AgMg2GaSe4 [I-42m] was studied in r²SCAN+rVV10, where its mass density equals 4.45 g/cm3, its E_compound − E_competing phases equals 17 meV per atom and its energy of cohesion equals 3.56 eV per atom.
TiSi15Se16S16 [P1] was studied in vdW-DF3-opt2, where its mass density equals 3.15 g/cm3 and its E_compound − E_competing phases equals 28 meV per atom.
The (0001) facet of trigonal WNi6Sn [P-3m1] was studied in RPBE (remark: on (0001), next to Ni), where its transition-state energy ETS for dissociative adsorption of H2 with the RPBE functional equals 0.24 eV and its E_ads(dissociated H2, adjacent fragments, RPBE) equals -0.67 eV.
Within r2SCAN, hexagonal lanthanum sesquioxide (La2O3) [P6_3mc] is found to have a bulk elastic modulus of 106 GPa. As measured, La2O3 (P-3m1) has a bulk modulus of 102 GPa (powder, high-pressure X-ray diffraction).
triclinic GdPd15PSe31 [P1] was studied in r²SCAN+rVV10 (remark: the magnetic order is undecided), where its magnetization M equals 0.15 μB per atom.
orthorhombic Tl2MgS2 [Ibam] was studied in r²SCAN+rVV10, where its volume equals 26.7 Å^3/atom.
triclinic (C16H17ONSe)(C16H17O2N) [P1] was studied in G0W0 with spin-orbit coupling, where its theoretical VBM–CBM gap equals 4.73 eV.
Within r2SCAN, Ta3Co10Ni2Ge [Fmmm] (remark: the magnetic order is undecided) is found to have a highest magnetic moment on any atom of 0.90 μB, a μ_0M_s of 0.43 T, a magnitude of the spin polarization at the Fermi level of 81 % and a min(E_non-FM) − EFM of 4 meV per magnetic atom.
The (223) facet of triclinic CaTi4O8 [P-1] was studied in r²SCAN+U+rVV10, where its surface energy γ equals 0.98 J/m².
Within r²SCAN+U, orthorhombic red copper oxide (Cu2O) [Aem2] is found to have a mass density of 5.97 g/cm3 and an E_compound − E_competing phases of 37 meV per atom. Experiment gives Cu2O (cuprite, Pn-3m) a density of 6.1 g/cm³ (specific gravity).
orthorhombic BeGeN2 [Pbam] was studied in r2SCAN, where its bulk elastic modulus equals 208 GPa.
The (130) facet of orthorhombic ThGeO [Pmmm] was studied in r2SCAN, where its r²SCAN adsorption energy E_ads of molecularly adsorbed NH3 equals -1.02 eV.